Calculated properties

MACE-MPA-0 (machine-learned potential) gives Ge6STe5 [#12] a volume of 25.9 Å3/atom.
TASK predicts that ZnBeTe2 [#122] has a calculated bandgap of 2.99 eV.
r²SCAN gives Mg4Au3 [#139] a lattice parameter along the a axis of 3.535 Å, a cell length c of 20.72 Å, a mass per unit volume of 8.828 g/cm^3, a mean distance to the closest neighbouring atom of 2.778 Å, a min. Au–1NN distance of 2.716 Å and a longest Au bond length in the first coordination shell of 3.535 Å.
As measured, ThPb (I41/amd) has a volume of 29.15 Å³/atom (diffraction). PBEsol+SOC predicts that ThPb [Pm-3m] has a volume of 29.0 Å3/atom.